First-principles data

Crystal; Space group; Case; Theory; Remark; Result; measured
Fe5Co4Ni; P4/mmm; -; r²SCAN+rVV10; -; "density of states within about 0.2 eV of the Fermi level 0.633 states/eV per atom; spin polarisation near the Fermi level -60.12 %; largest spin moment on one atom 3.004 μB"; -
ordered AlP₀.₂₅As₀.₅Sb₀.₂₅; Pmm2, orthorhombic; +2.4% [100] uniaxial strain; PBEsol; doubtful; static dielectric constant 12.2; -
Nb₃W₃Zn₄; Amm2, orthorhombic; -; PBE; -; "lattice constant a 3.431 Å; lattice constant b 9.583 Å; lattice constant c 9.587 Å; density 11.50 g/cm³; mean distance to the nearest neighbour 2.499 Å; shortest distance from Nb to its first shell of neighbours 2.561 Å"; -
simple cubic Sb; -; -; PBEsol; doubtful; density of states within about 0.2 eV of the Fermi level 0.496 states/eV per atom; -
SnSe₂O₆; Pa3̄, cubic; -; mBJ; -; calculated smallest direct gap 4.502 eV; -
Sc5Al2As7; C2/m; -; r²SCAN; -; mean distance from the As site to its 6 nearest neighbours 2.718 Å; -
ordered Hf₀.₅Zr₀.₅O₂; Pmmn, orthorhombic; -; HSE06@PBE; -; calculated band gap 6.23 eV; -
InAu2BiSb2; R3m; -; PBE; -; volume 27.3 Å³/atom; -
cubic BaSnO₃; Pm3̄m, cubic; -1% [001] uniaxial strain; PBE; -; volume 14.6 Å³/atom; unstrained BaSnO3 (Pm-3m): volume 13.87 Å³/atom (diffraction)
moissanite-6H (SiC); -; (0001) plane strained biaxially by +1.5%; PBE; without LO-TO splitting; highest zone-center phonon frequency 905 cm-1; unstrained SiC (3-layer polytype, F-43m): highest zone-centre phonon 795 cm⁻¹ (Raman)
karrooite (MgTi2O5); Cmcm; +2% biaxial strain in the (100) plane; r²SCAN; -; "lattice constant a 3.679 Å; lattice constant b 9.923 Å; lattice constant c 10.20 Å; density 3.567 g/cm³; mean distance to the nearest neighbour 1.899 Å; shortest distance from O to its first shell of neighbours 1.819 Å"; "MgTi2O5 (Cmcm): a = 3.745, b = 9.749, c = 9.991 Å (powder XRD, on the paper's own axes); unstrained MgTi2O5 (Cmcm): density 3.58 g/cm³"
Ge₂COS; Cc, monoclinic; -; MS2; -; mean electron effective mass 0.35 m_e; -
ZrSi2O6; C222; +1% uniaxial strain along [100]; PBE; -; mean electron effective mass 0.62 m_e; -
GeWO₅; I4mm, tetragonal; -; MACE-MPA-0 (machine-learned potential); without LO-TO splitting; highest zone-center phonon frequency 952 cm-1; -
AgCuCd₂; P4/mmm, tetragonal; -; PBE; without LO-TO splitting; highest zone-center phonon frequency 153 cm-1; -
MnAu₂; I4/mmm, tetragonal; -; AM05; -; calculated band gap 0.00 eV; -